Computed values

According to an estimate of Ce³⁺'s light (PBEsol ΔSCF and a learned potential's force constants), Mg2CaLi4Si2N6 in P-1 has an estimated Stokes shift for trivalent cerium of 0.23 eV and an est. emission FWHM per band (Ce³⁺ doublet, 300 K) of 217 meV.
According to an estimate of Ce³⁺'s light (PBEsol ΔSCF and a learned potential's force constants), MgCaLiSiN3 in C2/m has an estimated Stokes shift for trivalent cerium of 0.55 eV and an est. emission FWHM per band (Ce³⁺ doublet, 300 K) of 291 meV.
According to an estimate of Ce³⁺'s light (PBEsol ΔSCF and a learned potential's force constants), β-lutetium pyrosilicate has an estimated Stokes shift for trivalent cerium of 0.12 eV and an est. emission FWHM per band (Ce³⁺ doublet, 300 K) of 151 meV.
According to an estimate of Ce³⁺'s light (r2SCAN+U ΔSCF and a learned potential's force constants), Ca3BaLi6P2N8 in P-3m1 (remark: in a strongly distorted host) has an estimated Stokes shift for trivalent cerium of 0.45 eV and an est. emission FWHM per band (Ce³⁺ doublet, 300 K) of 288 meV.